With DFT (r2SCAN), we obtain for roquesite (CuInS2) a computed direct gap Eg,dir of 0.270 eV. When it is measured, the band gap is 1.5 eV (chalcopyrite). With DFT (r2SCAN), we obtain for the (100) surface of WTiO4 in Imm2 (6.0 Å film) (remark: doubtful: the gap is so narrow that the bands may be crossed or inverted) a computed direct gap Eg,dir of 0.092 eV. Calculations on the (10-10) surface of 2H-Ge (10.4 Å thick hydrogen-passivated film) with DFT-PBEsol yield a computed direct gap Eg,dir of 0.649 eV. With PBE0@PBE, we obtain for the (010) surface of ordered In0.25Ga0.5Al0.25P in Cm, no. 8 (slab thickness = 7.9 Å) a computed direct gap Eg,dir of 3.079 eV. Calculations on the (110) surface of rutile TiO2 in P42/mnm (13.1 Å film) with DFT-PBEsol yield a computed direct gap Eg,dir of 2.075 eV. In the lab, bulk TiO2 (rutile, P42/mnm) shows a smallest direct gap of 3.2 eV. Calculations on a sheet of PtS2 in P-3m1 (4 layers) with SCAN yield a computed direct gap Eg,dir of 1.239 eV. With HSE06@PBE, we obtain for the (110) surface of rock salt LiF (slab thickness = 21.3 Å) a computed direct gap Eg,dir of 8.062 eV. When bulk LiF (Fm-3m) is measured, the band gap is 13.6 eV (direct, at zone centre). With hybrid DFT (HSE06), we obtain for Hg2ZnS2Se in P3m1, no. 156 a computed direct gap Eg,dir of 0.444 eV. Calculations on InGaAl2N4 in P3m1 with DFT (LDA) yield a computed direct gap Eg,dir of 1.220 eV. Calculations on the (11-20) surface of ordered Sn0.25Si0.75C in P3m1, no. 156 (slab thickness = 6.4 Å) with DFT-PBE yield a computed direct gap Eg,dir of 0.943 eV. Calculations on ThOSe in P4/nmm, no. 129 with DFT-PBEsol yield a computed direct gap Eg,dir of 0.584 eV. When ThOSe (P4/nmm) is measured, the band gap is 1.65 eV (single crystal, single-crystal optical absorption). With HSE06@PBE, we obtain for AlBr3 in C2/m, no. 12 a computed direct gap Eg,dir of 4.862 eV. Calculations on the (010) surface of CsBaI3 in Pnma, no. 62 (slab thickness = 10.5 Å) with DFT (r2SCAN) yield a computed direct gap Eg,dir of 4.182 eV. With MS2, we obtain for ordered W0.5Mo0.5O3 in Amm2, no. 38 a computed direct gap Eg,dir of 1.041 eV. With HSE06@PBE, we obtain for a sheet of SnGe2S3Se3 in P31m (3 layers) (remark: doubtful: the smearing may have much effect on the result) a computed direct gap Eg,dir of 1.157 eV. With hybrid DFT (HSE06), we obtain for the (001) surface of TiGe2O6 in C2 (17.3 Å film) a computed direct gap Eg,dir of 5.565 eV.